Calculations on In2SnTe (space group I-42d) (start: r²SCAN) with GW (G₀W₀@r2SCAN) yield a calculated bandgap energy of 0.5 eV. With DD-RSH-CAM with spin-orbit coupling, we obtain for yttrium oxytungstate (space group P2/c) a calculated bandgap energy of 6.0 eV. With G0W0 with spin-orbit coupling, we obtain for indium gallium zinc oxide (space group R3m) a calculated bandgap energy of 3.5 eV. As measured, ZnInGaO4 (R-3m) has a band gap of 3.27 eV (powder, optical gap). Calculations on In2Ga3As3S3 (space group P31m) with HSE06 yield a calculated bandgap energy of 1.6 eV. Calculations on hafnium oxide (space group Pbcn) with HSE06 yield a calculated bandgap energy of 6.5 eV. Measurements on HfO2 (phase not stated) find a band gap of 5.8 eV (approximate value). With HSE06, we obtain for Cu2Al2SeS3 (space group C2) a calculated bandgap energy of 2.9 eV. Calculations on BiZnO3 (space group R3) with DD-RSH-CAM with spin-orbit coupling yield a calculated bandgap energy of 2.0 eV. With HSE06, we obtain for orthorhombic barium germanate a calculated bandgap energy of 5.5 eV. With r2SCAN+U, we obtain for La2MgMnO6 (space group R-3) a calculated bandgap energy of 2.9 eV. Calculations on inverse perovskite Ba3PbO (space group Pm-3m) with r2SCAN+rVV10 yield a calculated bandgap energy of 0.0 eV. With r2SCAN, we obtain for HfSbTe (space group C2/m) a calculated bandgap energy of 0.0 eV. With r2SCAN+rVV10, we obtain for In2Sn3S7 (space group P21/m) a calculated bandgap energy of 0.7 eV. Calculations on Ca3MgSe4 (space group Cmmm) with HSE06 yield a calculated bandgap energy of 3.1 eV. Calculations on InSe3 (space group P1) with TASK yield a calculated bandgap energy of 1.6 eV. Calculations on Ca2UO5 (space group P21/c) with HSEsol yield a calculated bandgap energy of 4.2 eV. Calculations on MgHg2S3 (space group Imm2) with HSE06 yield a calculated bandgap energy of 1.5 eV. Calculations on layered perovskite distrontium ruthenate with r2SCAN yield a calculated bandgap energy of 0.0 eV. Calculations on Ba2PbO3 (space group P21/c) with HSE06 yield a calculated bandgap energy of 3.5 eV. Calculations on Pb3(BO3)2 (space group C2/m) with HSE06 yield a calculated bandgap energy of 4.0 eV. With r2SCAN, we obtain for Zr6Sn2O (space group P4/mnc) a calculated bandgap energy of 0.0 eV. With r2SCAN+rVV10, we obtain for Pd12Cu6Sb (space group R-3) a calculated bandgap energy of 0.0 eV. Calculations on BaSr2(PO4)2 (space group R-3m) with HSE06 yield a calculated bandgap energy of 7.4 eV. Calculations on Y3InS6 (space group Pnnm) with HSE06 yield a calculated bandgap energy of 1.9 eV. Calculations on Mg2ZnTe3 (space group Imm2) with G0W0 with spin-orbit coupling yield a calculated bandgap energy of 3.2 eV.